## In1 N5 Sc2 Y2 (I4/mmm, #139)
PBE results
elastic modulus C13: 93.49 GPa
elastic modulus C33: 302.0 GPa
elastic modulus C44: 121.6 GPa
isotropic Poisson ratio (VRH): 0.213
longitudinal wave speed cL in a polycrystal: 7.533 km s⁻¹
S-wave velocity of the polycrystalline material: 4.551 km s⁻¹

## N1 Zr1 (P6₃/mmc, #194), (101̄0) facet, d_slab = 8.2 Å
r²SCAN results
remark: doubtful: it includes the strain energy of another functional's geometry
γ_surf: 2.19 J/m^2

## Mo2 Si6 W1 (C222, #21), neutral Si-on-W antisite (Si_{W}), 36-atom simulation cell, with respect to the elemental phases
rSCAN results
remark: doubtful: it includes the strain energy of another functional's geometry
formation energy E_f: 5.07 eV

## Al8 S3 Se3 Te2 (Cm, #8), two-dimensional crystal, 2-layer-thick film
rev-vdW-DF2 results
remark: doubtful
ionisation energy: 5.30 eV

## Mo2S3Se (P3m1), neutral S-on-Mo antisite (next to 6 S), 24-atom cell, from the pure elements
LDA results
remark: doubtful: it includes the strain energy of another functional's geometry
formation energy E_f: 6.17 eV

## Mo1 S2, two-dimensional crystal
LDA results
CBM depth below vacuum: 4.31 eV

## ilmenite CdSnO₃ (R3̄, #148)
r²SCAN results
calculated density: 7.071 g/cm3
average nearest-neighbour interatomic distance: 2.092 Å
a-axis length: 5.490 Å
unit-cell parameter c: 15.07 Å
mean Cd–neighbor distance (6 nearest neighbors): 2.353 Å
lab value: a = 5.453, c = 14.96 Å (ilmenite, 298 K); CdSnO3 (perovskite type, Pnma): density 7.615 g/cm³ (X-ray cell volume)

## Al1 As2 Ga2 Sb1 (Cm, #8)
PBEsol+D3 results
remark: doubtful: it includes the strain energy of another functional's geometry
formation energy: -0.26 eV per atom

## InI, sheet
PBE results
a-axis length: 4.941 Å
average nearest-neighbour interatomic distance: 3.240 Å
height difference Δz between the highest and lowest atoms: 3.444 Å
mean I–neighbor distance (5 nearest neighbors): 3.448 Å

## Ga1 O3 Sc1 (R32, #155)
MACE-MPA-0 (machine-learned potential) results
elastic modulus C44: 68.35 GPa
maximum zone-centre phonon frequency ω_max of the modelled cell: 628.0 cm-1
isotropic Poisson ratio (VRH): 0.311
longitudinal wave speed cL in a polycrystal: 7.536 km s⁻¹
S-wave velocity of the polycrystalline material: 3.943 km s⁻¹
Debye temperature from elastic constants: 590.6 K

## C5 Hf6 (C2/m, #12), (110) facet, d_slab = 4.7 Å
PBEsol results
workfunction: 3.11 eV

## HfSnSe2Te2 (P2/m), sheet, 1 layer
rVV10 results
remark: doubtful: the k-mesh, or the interpolation on it, may be too coarse
density of states N(E) averaged over approximately EF ± 0.2 eV: 0.305 states/eV per atom

## Ge2 Se1 Te1 (Cm, #8), (010) facet, d_slab = 8.1 Å
r²SCAN results
ionisation energy: 5.08 eV

## SnPbGe2Si16 (Pm)
MACE-MPA-0 (machine-learned potential) results
formation energy: 0.10 eV per atom

## Au7 Cs4 Sn2 (R3̄m, #166), Ag substituting for Au (Ag_{Au}) (6-fold site), 1/14 substitution
PBEsol results
substitutional energy: 0.41 eV

## SnO2 (P3221), (0001) surface, 6.4 Å film
HSE06@PBE results
calculated smallest direct gap: 2.952 eV
lab value: SnO2 (P42/mnm): band gap 3.5 eV (n-type electrode)

## In1 N1, (101̄0)-oriented slab, approximately 12 Å thick, with Ga on the outermost In sites
PBE results
calculated smallest direct gap: 0.361 eV

## Ge1 Sb2 Se2 Te2 (R3m, #160), neutral Se vacancy (V_{Se}) (next to 3 Ge and 3 Sb), supercell of 28 atoms
rev-vdW-DF2 results
average outward breathing displacement of the defect's nearest neighbours: -0.090 Å
maximum host-atom displacement: 0.153 Å

## Al3 Ga1 O6 (R3, #146)
PBE0@PBE results
calculated maximum bandgap in the neighbourhood of the Fermi energy: 7.056 eV
calculated highest occupied to lowest unoccupied eigenvalue gap: 7.056 eV
lab value: Al3 Ga1 O6 (alloy, R-3c): band gap 7.88 eV (film, XPS energy-loss onset)

## R8 Ge (R3̄, #148)
MACE-MPA-0 (machine-learned potential) results
V/N: 21.6 Å³/atom
lab value: Ge (Fd-3m): volume 22.64 Å³/atom (298 K, diffraction)

## V2 Zr1 (I4₁/amd, #141), Ta substituting for Zr (Ta_{Zr}), +2.4% equibiaxial strain parallel to (001), Ta doping level 25%
LAK results
density of states N(E) averaged over approximately EF ± 0.4 eV: 1.812 states/eV per atom

## 2H-SiC (P6₃mc, #186)
PBEsol results
V/N: 10.4 Å³/atom
lab value: volume 10.34 Å³/atom (diffraction)

## β-Sn₃N₄ (P6₃/m, #176), neutral N vacancy (V_{N}) (site 1 of 2), supercell of 28 atoms
PBE+D3 results
remark: doubtful
total magnetic moment per cell: 0.175 Bohr magnetons
largest local spin magnetic moment μ_spin: 0.020 Bohr magnetons

## Co1 H6 Sr2 (Fm3̄m, #225), (111) facet, d_slab = 12.9 Å
PBE results
workfunction: 1.27 eV

## C2 Nb1 Zr1 (R3̄m, #166), (112̄0) facet, d_slab = 4.8 Å
r²SCAN results
density of states N(E) averaged over approximately EF ± 0.2 eV: 0.482 states/eV per atom

## Mo1 Si6 W2 (Fmmm, #69), neutral Si vacancy (V_{Si}) (next to 1 Mo, 5 Si and 4 W), 27-atom simulation cell, with respect to the elemental phases
LDA results
remark: doubtful: it includes the strain energy of another functional's geometry
formation energy E_f: 3.26 eV

## NbSi5C3Ge3 (P3m1), N substituting for C (site 3 of 3), 16.7% N
PBE results
a-axis length: 3.514 Å
unit-cell parameter c: 18.10 Å
mean dopant-site bond length (CN = 4): 2.007 Å
per-atom volume change ΔV/V0: 0.963 %

## Ga1 In1 N1 Sb1 (P3m1, #156), (112̄0) facet, d_slab = 3.9 Å
PBEsol results
calculated smallest direct gap: 1.367 eV

## chi-WCo₃
PBE results
a-axis length: 5.109 Å
unit-cell parameter c: 4.096 Å
calculated density: 12.94 g/cm3
average nearest-neighbour interatomic distance: 2.500 Å
smallest interatomic separation: 2.484 Å
lab value: a = 5.12, c = 4.116 Å (quoted from experiment)

## Ge3 Si2 Sn1 (P3m1, #156), (112̄0) facet, 4.1 Å slab, dangling bonds saturated with H
LDA results
calculated smallest direct gap: 2.098 eV

## Cd4SeS2Te (Pm)
Stillinger-Weber (force field) results
S-wave velocity of the polycrystalline material: 2.399 km s⁻¹
Debye temperature from elastic constants: 262.5 K

## Bi1 S1 Sb1 Te2, Pb substituting for Bi (Pb_{Bi}) in a sheet, 1/4 substitution
PBE results
remark: doubtful
substitutional energy: 0.51 eV